Ta4MoS10, sheet by GGA-PBE -> density of states within about 0.2 eV of the Fermi energy 0.505 states/eV per atom
HgCuSTe in P-4m2 by GGA-PBE -> softest optical mode frequency at q = 0 (negative if unstable) 15.55 cm⁻¹
ZrO2 in Pca21 by AM05 -> mean atomic volume 11.3 A^3/atom [observed: volume = 11.28 Å³/atom (diffraction)]
In4GaAlP6 in Cm by GGA-PBEsol -> calculated minimum direct energy gap 0.963 eV
CrCuSeTe in P3m1 by GGA-PBE -> magnetization M 0.76 μB per atom
La2Ba2CuO6 in I4/mmm by MACE-MPA-0 (machine-learned potential) -> softest optical mode frequency at q = 0 (negative if unstable) -60.62 cm⁻¹
ordered MnP0.5As0.5 in P-6m2 by GGA-PBEsol -> density of states within about 0.2 eV of the Fermi energy 0.802 states/eV per atom, avg. Fermi velocity v_F 3.094 10⁵ m/s, spin polarisation in the vicinity of the Fermi level -19.79 %, maximum local spin moment 2.089 μB
rock-salt AgF in Fm-3m by PET-MAD-S 1.6 (machine-learned potential) -> mean atomic volume 14.9 A^3/atom [observed: volume = 14.89 Å³/atom (diffraction)]
ordered Sn0.5Ge0.5S2, nanosheet, uniaxial ΔL/L_0 = +2% along the in-plane direction orthogonal to a shortest lattice vector by HSEsol -> EA 5.53 eV
Nb2CoNi in Pmmm by r2SCAN meta-GGA -> density of states within about 0.2 eV of the Fermi energy 1.009 states/eV per atom, avg. Fermi velocity v_F 3.817 10⁵ m/s
ordered W0.25Mo0.75Te2 in Imm2, under 4.5 GPa by r2SCAN meta-GGA (remark: doubtful) -> effective mass of electrons 0.43 mₑ
Mo2SSe3, sheet by r2SCAN meta-GGA (remark: doubtful) -> IP 5.55 eV